Simulation summary

## ScZrBeAl3 (space group R-3m, No. 166)
PBEsol results
mean atomic volume: 16.4 Å³/atom

## spinel CuIn5S8
r2SCAN results
mean atomic volume: 22.1 Å³/atom

## Mn2ZnAs2 (space group Cm, No. 8)
r2SCAN results
mean atomic volume: 19.0 Å³/atom
measured: Mn2ZnAs2 (P-3m1): volume 19.13 Å³/atom (diffraction)

## CsF5 (space group Imm2, No. 44)
r2SCAN results
mean atomic volume: 17.9 Å³/atom

## La3RhIn5 (space group P-62m)
PBEsol results
mean atomic volume: 25.8 Å³/atom

## CsNbB2O6 (space group Pmn21, No. 31)
r2SCAN results
mean atomic volume: 14.8 Å³/atom
measured: volume 14.58 Å³/atom (diffraction)

## La3Nb2N6 (space group I4/mmm, No. 139)
r2SCAN results
mean atomic volume: 15.2 Å³/atom
measured: volume 15.17 Å³/atom (155 K, diffraction)

## Sc2Cr3O12 (space group P213, No. 198)
r2SCAN results
mean atomic volume: 17.4 Å³/atom

## PbPoO3 (space group R3m)
r2SCAN results
mean atomic volume: 18.5 Å³/atom

## KBa4B3N6 (space group Im-3m, No. 229)
r2SCAN results
mean atomic volume: 18.6 Å³/atom

## RbAu(SeO4)2 (space group C2/m)
r2SCAN+rVV10 results
mean atomic volume: 15.1 Å³/atom
measured: volume 15.55 Å³/atom (diffraction)

## Rb2Na3(CN2)2(N3) (space group Fmmm, No. 69)
PBEsol results
mean atomic volume: 14.9 Å³/atom

## HgIn (space group R-3m, No. 166)
PBEsol results
mean atomic volume: 24.6 Å³/atom
measured: volume 24.34 Å³/atom (diffraction)

## Hg3O2 (space group P-1, No. 2)
rev-vdW-DF2 results
mean atomic volume: 18.6 Å³/atom

## ZrAlGe (space group I4/mmm)
r2SCAN results
mean atomic volume: 17.9 Å³/atom

## InSb2Se4Br (space group C2/m, No. 12)
HSE06+D3 results
mean atomic volume: 26.1 Å³/atom
measured: volume 27.35 Å³/atom (293 K, diffraction)